Simulation summary

L12 Pd3Pb; DFT (PBEsol); B0: 161 GPa
InCl in No. 63; DFT (PBEsol); B0: 22 GPa
Hf3SnO8 in No. 71; DFT (PBEsol); B0: 218 GPa
zinc-blende AlP; DFT (PBEsol); B0: 87 GPa [experimental value: bulk modulus = 95 GPa]
rock-salt LiCl; DFT (PBEsol); B0: 35 GPa [experimental value: bulk modulus = 35.4 GPa (4.2 K)]
D022 TiAl3; DFT (PBEsol); B0: 112 GPa [experimental value: bulk modulus = 105.6 GPa (tI8, polycrystal, average of single-crystal constants)]
InScN2 in P-4m2; DFT (PBEsol); B0: 141 GPa
HfZr2C2N in No. 156; DFT (r2SCAN); B0: 244 GPa